Calculated properties

DFT-PBEsol predicts that beta-Si₃N₄ (P6₃/m, No. 176) (uniaxial strain ∥ [11̄00]: +1.2%) has a cell volume per atom of 10.6 A^3/atom. Measurements on unstrained Si3N4 (P63/m) find a volume of 10.39 Å³/atom (200 K, diffraction).